evGW0@PBEsol predicts that BaNb2O6 (space group C2/m) has a calculated smallest direct gap of 5.998 eV. Experimentally, BaNb2O6 (C2221) has a band gap of 3.84 eV (powder, diffuse reflectance).
HSE06 predicts that PbTiO3 (space group Imma) has a calculated smallest direct gap of 3.219 eV.
DSH+SOC predicts that Cs2SnI3Br (space group No. 107) has a calculated smallest direct gap of 1.408 eV.
LDA predicts that beryllium monosulfide (space group No. 164) has a calculated smallest direct gap of 4.580 eV.